Zn<sub>3</sub>S<sub>2</sub>Se(010) in Imm2, #44, d<sub>slab</sub> = 17.3 Å
functional: PBEsol+D3(BJ)
ionization potential: 5.76 eV

CaMgS<sub>2</sub>(10-10) in R-3m, #166, d<sub>slab</sub> = 5.6 Å
functional: PBE+D3
ionization potential: 4.64 eV

KBiS<sub>2</sub>(10-10) in R-3m, #166, d<sub>slab</sub> = 3.6 Å
functional: r²SCAN
ionization potential: 3.92 eV

zinc-blende AlAs(110) in F-43m, #216, d<sub>slab</sub> = 18.1 Å
functional: GGA-PBEsol
ionization potential: 5.35 eV
experiment: AlAs (F-43m): ionisation energy = 6 eV

BSbO<sub>4</sub>(110) in I4<sub>1</sub>/amd, #141, d<sub>slab</sub> = 8.9 Å
functional: HSE06@PBE
ionization potential: 9.50 eV

Ga<sub>2</sub>Al<sub>3</sub>Sb<sub>5</sub>(100) in C2, #5, d<sub>slab</sub> = 9.7 Å
functional: GGA-PBEsol
ionization potential: 4.62 eV

alpha-GeTe(11-20), d<sub>slab</sub> = 6.2 Å
functional: GGA-PBEsol
ionization potential: 4.77 eV

HfO<sub>2</sub>(100) in Pca2<sub>1</sub>, #29, d<sub>slab</sub> = 5.3 Å
functional: HSE06@PBE
ionization potential: 8.52 eV

Cd3Se2Te in P3m1, (11-20) surface, 4.4 Å film
functional: TPSS
ionization potential: 5.59 eV

SnGe<sub>2</sub>Te<sub>3</sub>(010) in Cm, #8, d<sub>slab</sub> = 6.5 Å
functional: HSE
ionization potential: 5.09 eV

rutile GeO<sub>2</sub>(001), d<sub>slab</sub> = 8.7 Å
functional: GGA-PBE
ionization potential: 6.85 eV

γ-GaSe in R3m, #160, two-dimensional crystal, 2 ML
functional: LDA
ionization potential: 5.70 eV
experiment: GaSe (P-6m2): ionisation energy = 5.4 eV (ultraviolet photoemission in ultrahigh vacuum)

BiSbSeTe<sub>2</sub> in R3m, #160, two-dimensional crystal, 2 ML
functional: r2SCAN+rVV10
remark: doubtful
ionization potential: 5.65 eV

LaSO in Cmce, (110) surface, 10.7 Å film
functional: GGA-PBE
ionization potential: 3.50 eV

SnSb2Te4, sheet
functional: HSE
ionization potential: 4.96 eV

MgHfTiO<sub>5</sub>(001) in C2/m, #12, d<sub>slab</sub> = 10.1 Å
functional: GGA-PBE
ionization potential: 5.69 eV

GaAl4Sb5 in R3m, (11-20) surface, 8.7 Å film
functional: BLYP+D3
ionization potential: 4.41 eV

TiS<sub>3</sub>, two-dimensional crystal
functional: HSE
ionization potential: 5.77 eV

ZnTe in F-43m, (110) surface, 6.4 Å film
functional: GGA-PBEsol
ionization potential: 5.19 eV
experiment: ionisation energy = 5.75 eV ((110) face)

SnZnSe<sub>2</sub> in R3m, #160, two-dimensional crystal, 2 ML
functional: HSE
remark: doubtful
ionization potential: 6.73 eV

Ga2AlSb3 in Imm2, (100) surface, 4.3 Å film
functional: HSE
ionization potential: 5.35 eV

boron subarsenide (B<sub>6</sub>As), (0001) surface, d<sub>slab</sub> = 7.9 Å
functional: r²SCAN
ionization potential: 5.70 eV

Al3PAs2 in P3m1, (11-20) surface, 6.0 Å film
functional: r²SCAN
ionization potential: 5.64 eV

2H-SiC(10-10), H-terminated 8.0 Å slab
functional: GGA-PBEsol
ionization potential: 4.99 eV